Calculated properties

Co1 Mn1 Ni6 in P4/mmm, tetragonal | PBE | volume 11 Å³ per atom
Ag1 Mg2, (001) thin film, about 10 Å thick, with Li for the outermost Mg | PBE+D4 | work function 2.8 eV
B1 Pt2 in P6$_{3}$/mmc, hexagonal | PBE | density of states within about 0.2 eV of the Fermi level 0.574 states/eV per atom
Al1 Co1, (110) thin film, about 8 Å thick, with Ti for the outermost Al | PBE | density of states within about 0.2 eV of the Fermi level 0.933 states/eV per atom
Rh5PtB6 in R32 | PBEsol | lattice constant a 5.926 Å | lattice constant c 11.95 Å
H3 Li1 Mg1 in R3c, rhombohedral, V$_\text{Mg}^{×}$, 70-atom cell | PBE | mean outward shift of the defect site's first shell of neighbours 0.124 Å | largest shift of a host atom 0.398 Å
TaNbC2 in P-6m2, (11-20) surface, 7.6 Å film | PBE | density of states within about 0.2 eV of the Fermi level 0.402 states/eV per atom
B20 RuGe, (0 0 1) face, 7.2 Å film | r2SCAN+rVV10 | computed band gap 0.0 eV [experiment: bulk RuGe (B20 cubic, P213): band gap = 0.15 eV (ceramic, electrical resistivity)]
Al2 Ga3 P5 in Cm, monoclinic, V$_\text{Ga}^{×}$ (site 1 of 3), 30-atom cell, from the pure elements | PBEsol (remark: doubtful: it includes the strain energy of another functional's geometry) | defect formation energy 4.4 eV
Al3 Ga5 S4 Se2 Te2 in P1, triclinic | LDA | volume 25 Å³ per atom
Mo1 Se6 Te2 W3, two-dimensional structure | Stillinger-Weber (force field) | energy of mixing from W2Se3Te and Mo2Se3Te as such sheets -12.21 meV/atom
Br2 P1 Rb1 Ti1 in P$\bar{6}$m2, hexagonal, Ti$_\text{P}^{×}$, 35-atom cell, from the pure elements | PBEsol | defect formation energy 2.7 eV
CoAg3 in Pm-3m | r2SCAN+rVV10 (remark: doubtful: it includes the strain energy of another functional's geometry) | energy of formation 0.3 eV per atom
orthorhombic CrVO$_{4}$ | r²SCAN | largest spin moment on one atom 2.817 μB [experiment: ordered moment = 2.1 μB (CrVO4 type, for Cr, neutron diffraction)]
4H-PbI$_{2}$, two-dimensional structure, 3 layers | PBE+D3(BJ) | ionization potential 6.2 eV
Pt2 S1 Se7 Sn2 in P3m1, trigonal | PBE+D3(BJ) | lattice constant a 3.777 Å | lattice constant c 21.54 Å